First-principles data

the orthorhombic SnZnN2 (110) surface in Pna2_1 was studied in r2SCAN, where its work function equals 5.08 eV. Measurements on SnZnN2 (Pna21) find a work function of 4.04 eV (film, (001) face, UPS). The (01-15) surface of Co4Ge in R-3m was studied in r2SCAN, where its work function equals 4.80 eV. the hexagonal CoYSi2 (10-13) surface in P6_3/mmc (without spin polarization) was studied in r2SCAN, where its work function equals 3.98 eV. Within r2SCAN, the (101) surface of Zr2Ta2C3 in C2/m is found to have a work function of 3.66 eV. the hexagonal MoB2 (10-10) surface in P6_3/mmc was studied in r2SCAN, where its work function equals 4.39 eV. Within r2SCAN, the hexagonal AlZr2N (10-11) surface in P6_3/mmc is found to have a work function of 3.86 eV. the tetragonal GaNiMg (001) surface in P4/nmm (without spin polarization) was studied in PBEsol, where its work function equals 3.32 eV. Within r2SCAN, the rhombohedral Pd6Ra9O2 (10-11) surface in R-3 is found to have a work function of 2.35 eV. the tetragonal BiOsHf2 (001) surface in P4/mmm was studied in r2SCAN, where its work function equals 4.24 eV. Within r2SCAN, the rhombohedral Sm18Si4As17 (0001) surface in R-3m is found to have a work function of 4.88 eV. the cubic Mn5As4 (100) surface in P-43m was studied in r2SCAN, where its work function equals 4.41 eV. The (131) surface of CaLa4O6 in C2/m was studied in r2SCAN, where its work function equals 2.92 eV. Within r2SCAN, the tetragonal Al3VZr2 (110) surface in P4/mmm is found to have a work function of 3.89 eV. The (107) surface of TaW2Mo2 in I4/mmm was studied in r2SCAN, where its work function equals 4.38 eV. the tetragonal MoZr4C5 (310) surface in I4/m was studied in r2SCAN, where its work function equals 3.57 eV. Within r2SCAN, the tetragonal NiGe2 (111) surface in P4/mbm (without spin polarization) is found to have a work function of 4.74 eV.